Computed values

Mg₃ZnSe₃S [No. 8] by DFT-PBE → volume 25.1 Å³/atom
CsRbSnI₄Br₂ [No. 119] by DFT (LDA) → volume 37.5 Å³/atom
r-TiAl₂ by DFT-PBE → volume 15.9 Å³/atom [expt.: TiAl2 (Cmmm): volume 16.09 Å³/atom (diffraction)]
VW [No. 221] by PET-OMat-S (machine-learned potential) → volume 14.7 Å³/atom
Pt₂RuNiSi₄ [No. 6] by SevenNet-0 (machine-learned potential) → volume 14.1 Å³/atom
Zn₄Hg₅S₃Te₆ [No. 1] by PET-OMat-S (machine-learned potential) → volume 30.2 Å³/atom
RbAlHf₂SO₅ [No. 47] by DFT-PBE → volume 16.5 Å³/atom
GeSiO₄ [No. 12] by rigid-ion Morse (force field) (remark: doubtful: it relaxed to a cell whose proportions differ from the given one's by over 8%) → volume 9.7 Å³/atom
Ba₃Pd₆P₃Sb₂As [No. 8] by PET-OMAD-S (machine-learned potential) → volume 21.8 Å³/atom
NaCl-type stannous selenide by DFT-r2SCAN → volume 27.1 Å³/atom [expt.: volume 27.27 Å³/atom (diffraction)]
D022 NbAl3 [I4/mmm] by PET-MAD-S 1.6 (machine-learned potential) → volume 15.8 Å³/atom
InAlN₂ [No. 156] by DFT-PBEsol → volume 12.9 Å³/atom
InGaNAs [No. 156] by PET-MAD-S 1.6 (machine-learned potential) → volume 19.0 Å³/atom
Zr2GeSi3O12 [P2] by DFT-r2SCAN → volume 14.9 Å³/atom
HgZn₇S₈ [No. 6] by DFT-PBE → volume 21.0 Å³/atom
Al3InP2Sb2 [Cm] by DFT-PBE → volume 26.5 Å³/atom
MgZnO₂ [No. 156] by PW91 → volume 12.3 Å³/atom
InGaN₂ [No. 156] by DFT-PBEsol → volume 13.4 Å³/atom
Sr₂Au₂AsBi [No. 38] by PET-OMat-S (machine-learned potential) → volume 28.2 Å³/atom
Ta [Im-3m] by DFT (LDA) → volume 17.2 Å³/atom [expt.: volume 18.01 Å³/atom (diffraction)]
MnCl₃ (manganic chloride) [No. 153] by rVV10 (remark: not the ground state) → volume 23.2 Å³/atom
CoNiAl₂ [No. 26] by EAM (force field) (remark: doubtful: it relaxed to a cell whose proportions differ from the given one's by over 8%) → volume 11.6 Å³/atom
body-centered tetragonal carbon by DFT-PBE → volume 6.0 Å³/atom [expt.: C (Fd-3m): volume 5.67 Å³/atom (293 K, diffraction)]
Hf₂ZrC₃ [No. 12] by DFT-PBEsol → volume 12.4 Å³/atom
Cs2TiBrI5 [I4mm] by PET-MAD-S 1.6+D3(BJ) (machine-learned potential) → volume 40.1 Å³/atom
NbSe₂ (niobium(IV) selenide) [No. 194] by PBE+D3(BJ) → volume 20.5 Å³/atom [expt.: volume 21.44 Å³/atom (diffraction)]
In [Fm-3m] by TPSS → volume 26.1 Å³/atom [expt.: In (I4/mmm): volume 26.02 Å³/atom (diffraction)]
BSb [F-43m] by PBE+D3(BJ) → volume 17.7 Å³/atom
HfWSn₂Si₄O₁₆ [No. 115] by DFT-PBE → volume 11.0 Å³/atom
W4Co4B2AsP [Pm] by DFT-PBEsol → volume 11.3 Å³/atom
AlIn₂Ga₃As₆ [No. 157] by DFT (LDA) → volume 23.9 Å³/atom
AgCuO [P4322] by DFT-PBEsol → volume 15.0 Å³/atom